Calculated properties

PBEsol run on Sc2AlAs3 [P-6m2] finished: volume per atom = 19.7 A^3/atom
LDA run on rock-salt GaTe [Fm-3m, #225] finished: volume per atom = 23.6 A^3/atom [expt.: GaTe (C2/m): volume 29.94 Å³/atom (diffraction)]
LAK run on CoCuSn2Ta2 [P3m1, #156] finished: volume per atom = 17.4 A^3/atom
PBEsol run on O8TaV3 [Cmmm, #65], +0.8% (100) biaxial strain finished: volume per atom = 10.4 A^3/atom
PBEsol run on calcite-type CO3Sr, +1.5% strain applied along the [1-100] axis finished: volume per atom = 14.3 A^3/atom [expt.: unstrained CO3Sr (Pnma): volume 12.76 Å³/atom (diffraction)]
SevenNet-0 (machine-learned potential) run on Mn2Sn3Sr2Zn [I4mm, #107] finished: volume per atom = 26.9 A^3/atom
r2SCAN run on zincblende MgS finished: volume per atom = 22.7 A^3/atom [expt.: MgS (Fm-3m): volume 17.61 Å³/atom (diffraction)]
PET-OMat-S (machine-learned potential) run on delafossite CuO2Pr, +2% strain applied along the [1-100] axis finished: volume per atom = 18.0 A^3/atom [expt.: unstrained CuO2Pr (R-3m): volume 17.34 Å³/atom (diffraction)]